DFT results

[r²SCAN] hexagonal AuZn3 (P6_3/mmc): DOS at E_F with SOC = 0.21 per eV per atom
[r2SCAN+rVV10] C20H16N4O4 (P-1): ΔE(VB1–VB2) = 0.26 eV
[r²SCAN] trigonal TiTaSbO6 (P-31c): m_h (∥ ab) = 0.46 m_e, c-axis hole effective mass = 0.58 m_e
[r2SCAN+rVV10] monoclinic Rb3Dy2TmS6 (C2/m): mean atomic volume = 26.6 Å³ per atom
[r²SCAN] orthorhombic Ag2CuS2 (Immm): Ag 4d partial density of states at the Fermi level per eV per Ag atom = 0.057, Cu 3d partial density of states at the Fermi level per eV per Cu atom = 0.50, S 3p partial density of states at the Fermi level per eV per S atom = 0.43
[r²SCAN] ThRu2 (Fd-3m): enthalpy of formation = -0.30 eV atom⁻¹ [experiment: formation enthalpy = -86.69 kJ/mol (high-temperature direct synthesis calorimetry)]
[r²SCAN] monoclinic K2LaAcO4 (P2/m): mean atomic volume = 19.4 Å³ per atom
[r2SCAN shifted to the HSE06 gap] Hg2OsF8 (P-1): refractive index (589 nm, 28° from c) = 1.85, principal refractive index at 589 nm (46° from b) = 1.80, refractive index (589 nm, nearly ⊥ bc plane) = 1.97
[r²SCAN] NbVPd (P-1): Nb 4d orbital occupancy per atom = 4.3, band center ε_4d − E_F of occupied Nb states = -2.08 eV, V 3d orbital occupancy per atom = 3.9, band center ε_3d − E_F of occupied V states = -1.45 eV, Pd 4d orbital occupancy per atom = 9.2, band center ε_4d − E_F of occupied Pd states = -3.56 eV
[r²SCAN] cubic V6FeIn (Pm-3): avg. spin mag. moment per V (own + induced) = 0.47 Bohr magnetons, avg. spin mag. moment per Fe (own + induced) = 1.79 Bohr magnetons
[r2SCAN+U] trigonal K3Mg2CoF9 (P-3m1): principal component of the electric field gradient at the magnesium site = 0.014 ×10²¹ V/m², EFG asymmetry parameter η at the Mg site = 0.00, Mg quadrupolar coupling constant C_Q (absolute value) = 0.069 MHz, highest ν_NQR(Mg) = 0.021 MHz, principal component of the electric field gradient at the cobalt site = 9.72 ×10²¹ V/m², EFG asymmetry parameter η at the Co site = 0.00
[HSE06] Li2PaGeSe4 (P2/m): largest unsigned sphere-projected magnetic moment among protactinium sites = 0.94 Bohr magnetons
[r²SCAN] Tb2Fe12P7 (Pm): average volume of terbium atoms by Bader partitioning = 14.8 Å^3, average volume of iron atoms by Bader partitioning = 10.8 Å^3, average volume of phosphorus atoms by Bader partitioning = 15.9 Å^3
[r²SCAN] monoclinic Li6Sb2S7 (C2/m): ε″ (interband, 0.5 eV) = 12, ε″ (interband, 0.75 eV) = 12, ε″ (interband, 1 eV) = 3.7, ε″ (interband, 1.25 eV) = 2.4, ε″ (interband, 1.5 eV) = 2.7, ε″ (interband, 2 eV) = 2.6
[r2SCAN+U] Co2P3O10 (C2/c): E above hull = 53 meV atom⁻¹, ρ = 2.71 g/cm^3
[r²SCAN] Zr4Sb3 (I-43d): Sb quadrupolar coupling constant C_Q (absolute value) = 73.5 MHz, highest ν_NQR(Sb) = 22.1 MHz